First-principles data

We ran r2SCAN on Rh3Pb2Se2 (R-3m) and found that its lattice constant a is 5.778 Å and its unit cell dimension c is 14.61 Å. When Rh3Pb2Se2 (R-3m) is measured, a = 5.721 Å (293 K, X-ray diffraction). When Cs2SiF6 (Fm-3m) is calculated with r2SCAN, the lattice constant a is 8.885 Å, the volumetric mass density is 3.863 g/cm^3, the average nearest-neighbour interatomic distance is 2.030 Å and the smallest interatomic separation is 1.700 Å. Measurements on Cs2SiF6 (Fm-3m) find a = 8.87 Å (K2PtCl6 type). When Cd3Se2Te (P3m1) is calculated with PBE, the lattice constant a is 4.485 Å, the unit cell dimension c is 10.98 Å, the volumetric mass density is 5.405 g/cm^3, the average nearest-neighbour interatomic distance is 2.711 Å and the smallest interatomic separation is 2.678 Å. When layered LiTiO2 (R-3m) is calculated with PBEsol, the lattice constant a is 2.876 Å, the unit cell dimension c is 14.81 Å, the volumetric mass density is 4.077 g/cm^3, the average nearest-neighbour interatomic distance is 2.053 Å and the smallest interatomic separation is 2.038 Å. Experimentally, LiTiO2 (Fm-3m) has a density of 3.8 g/cm³ (powder, cubic, disordered Li and Ti). When InGa3S4 (P3m1) is calculated with r²SCAN+D3(BJ), the lattice constant a is 3.644 Å and the unit cell dimension c is 15.81 Å. We ran r2SCAN on the Zr(Hf) defect in Hf2CN (P-3m1) (1 in 18) and found that its lattice constant a is 3.188 Å, its unit cell dimension c is 5.506 Å, its average bond length at the dopant site (6 nearest neighbors) is 2.316 Å and its change in cell volume per atom is 0.225 %. When the Se(As) defect (site 1 of 2) in Al7P2As2Sb3 (Cm) (1 in 6) is calculated with PBEsol, the lattice constant a is 7.164 Å, the lattice constant b is 4.129 Å, the unit cell dimension c is 23.61 Å, the average bond length at the dopant site (4 nearest neighbors) is 2.580 Å and the change in cell volume per atom is 0.157 %. When Se substituting for N (site 3 of 4) in Si2GeN4 (P21/m) (1 in 16) is calculated with PBE, the lattice constant a is 7.703 Å, the lattice constant b is 2.981 Å, the unit cell dimension c is 8.041 Å, the average bond length at the dopant site (3 nearest neighbors) is 2.421 Å and the change in cell volume per atom is 2.137 %. When w-boron arsenide (under -2% of biaxial strain in the (0001) plane) is calculated with PBE, the lattice constant a is 3.321 Å and the unit cell dimension c is 5.623 Å. We ran PBEsol on ordered InAs0.25Sb0.75 (R3m) and found that its lattice constant a is 4.538 Å and its unit cell dimension c is 44.45 Å. When ordered MoP0.5As1.5 (Cm) is calculated with PBEsol, the lattice constant a is 8.906 Å, the lattice constant b is 3.245 Å and the unit cell dimension c is 7.634 Å. We ran PBE+D3(BJ) on Nb2W2S5Se3 (P3m1) and found that its lattice constant a is 3.268 Å and its unit cell dimension c is 24.55 Å.